{"formula": "Al₃Pt", "sg": "Pm-3m, #221", "xc": "DFT (LDA)", "formation energy [eV per atom]": -0.48}
{"formula": "Ge2O3", "sg": "P21/c", "xc": "DFT-r2SCAN", "effective mass of electrons [m₀]": 0.89}
{"formula": "CuRhMo₆", "sg": "Pm-3, #200", "xc": "MACE-MPA-0 (machine-learned potential)", "cell volume per atom [A^3/atom]": 15.2}
{"formula": "TiWS2Te2", "sg": "P-6m2", "xc": "r²SCAN+rVV10", "formation energy [eV per atom]": -0.75}
{"formula": "ZnGeO3", "sg": "R-3", "case": "on the lattice of ZnSnO3", "xc": "DFT-PBEsol", "remark": "doubtful", "average high-frequency dielectric constant": 5.224, "polarization-averaged long-wavelength refractive index": 2.286}
{"formula": "Sn₂GeSiO₈", "sg": "Cmm2, #35", "xc": "DFT-PBEsol", "transverse sound velocity vt of the polycrystalline aggregate [km/s]": 4.320, "Debye temperature from elastic wave velocities [K]": 657.6}
{"formula": "GaIn₃P₃As", "sg": "Amm2, #38", "case": "under biaxial strain of +1% in the (001) plane", "xc": "DFT-PBEsol", "lowest optical phonon frequency at Γ (imaginary shown as negative) [cm-1]": 50.76}
{"formula": "magnesite (MgCO3)", "sg": "R-3c", "case": "at 10 GPa", "xc": "PET-OMAD-S (machine-learned potential)", "remark": "without LO-TO splitting", "top zone-centre optical mode [cm-1]": 1480, "lab value": "MgCO3 (R-3c) at ambient pressure: highest zone-centre phonon 1446 cm⁻¹ (single crystal, Raman)"}
{"formula": "BaSiF₆ (barium fluorosilicate)", "sg": "Fm-3m, #225", "case": "under biaxial strain of +4.5% in the (001) plane", "xc": "DFT-r2SCAN", "static k value": 6.4}
{"formula": "Hf2Ge", "sg": "I4/mcm", "case": "+1% uniaxial strain along [110]", "xc": "DFT-HSE06", "lowest optical phonon frequency at Γ (imaginary shown as negative) [cm-1]": 76.12}
{"formula": "LiO (lithium peroxide)", "sg": "P4₂/mnm, #136", "case": "pressurized to 3 GPa", "xc": "DFT-PBEsol", "static k value": 6.3}
{"formula": "CuV₃Ti₂", "sg": "R-3m, #166", "xc": "MACE-MPA-0 (machine-learned potential)", "arithmetic mean of the Voigt and Reuss shear moduli [GPa]": 47.71, "VRH-averaged elastic modulus E [GPa]": 127.5, "elastic constant C11 [GPa]": 182.0, "elastic constant C12 [GPa]": 113.4, "elastic constant C13 [GPa]": 88.31, "elastic constant C33 [GPa]": 220.8}